| Compound | Symmetry | Case | experiment | Theory | Remark | Volume [Å³ per atom] |
|---|---|---|---|---|---|---|
| MnFe6Co | #123 | P4/mmm-type order, 0% pairs of dissimilar atoms | - | PET-OMat-S (machine-learned potential) | - | 11 |
| Sb2BP2As | #8 | - | - | DFT (LDA) | - | 22 |
| LiMg | #187 | (10-10) in-plane biaxial strain of -0.75% | - | MEAM (force field) | - | 21 |
| BSb | #216 | - | - | DFT (LDA) | - | 18 |
| Al3PAsSb | #8 | (001) in-plane biaxial strain of +1.5% | - | DFT-PBE | - | 25 |
| MgZn3S4 | #160 | - | - | SevenNet-0 (machine-learned potential) | - | 21 |
| Pb6SeTe5 | #164 | uniaxial strain ε = -2% along [11-20] | - | GFN1-xTB (tight binding) | - | 29 |
| VHfTaS6 | #156 | uniaxial strain ε = -1% along [1-100] | - | PBE+D3(BJ) | - | 19 |
| Pt3Cu | Pmmm | -1.2% uniaxial strain along [001] | - | MACE-MPA-0 (machine-learned potential) | - | 15 |
| Ba2SnTiO6 | #38 | uniaxial strain ε = +0.5% along [001] | - | DFT-r2SCAN | - | 14 |
| SiMoO5 | #38 | - | - | PET-OMAD-S (machine-learned potential) | - | 11 |
| Ga3AlSb4 | #8 | - | - | PET-OMAD-S (machine-learned potential) | - | 29 |
| CdZnO2 | Pmc21 | +1.5% biaxial strain in the (010) plane | - | DFT-PBEsol | - | 14 |
| FeCoPt2 | #160 | - | - | EAM (force field) | - | 13 |
| RhCuAl4 | #123 | at 5 GPa | - | DFT-r2SCAN | - | 16 |
| Co3Ni2Si10 | C2/m | - | - | GFN1-xTB (tight binding) | - | 14 |
| HfAg3C | #221 | - | - | MACE-MPA-0 (machine-learned potential) | - | 17 |
| KRbO8I2 | #166 | - | - | MACE-MPA-0 (machine-learned potential) | - | 24 |
| WMoSi4 | #65 | - | - | DFT (LDA) | - | 13 |
| BiSbSe3 | #160 | - | - | PBEsol+D3 | - | 27 |
| AlFe2Si | #225 | - | - | SevenNet-0 (machine-learned potential) | - | 11 |
| Lu3ZrSe4 | #221 | - | - | DFT-PBEsol | - | 21 |
| LaYV2O6 | #123 | - | - | CHGNet 0.3.0 (machine-learned potential) | not the ground state | 12 |
| GeSi5 | #156 | - | - | DFT-PBE | - | 21 |
| RhNiCu | #107 | - | - | AM05 | - | 12 |
| SnSi3C4 | #215 | uniaxial strain ε = -2.4% along [111] | - | GFN1-xTB (tight binding) | - | 12 |
| KCdI3 | #221 | - | - | DFT-PBEsol | - | 40 |
| CdSnCuO3 | #25 | - | - | revTPSS | - | 18 |
| zinc-blende GaSb | F-43m | +2% biaxial strain in the (001) plane | - | DFT-r2SCAN | - | 29 |
| Cd4SSe2Te | #156 | - | - | DFT-PBE | - | 30 |
| tetragonal KCrF3 | - | - | volume 14.69 Å³/atom (diffraction) | DFT-PBEsol | - | 14 |
| TiVO3 | #161 | - | - | DFT-PBE | - | 11 |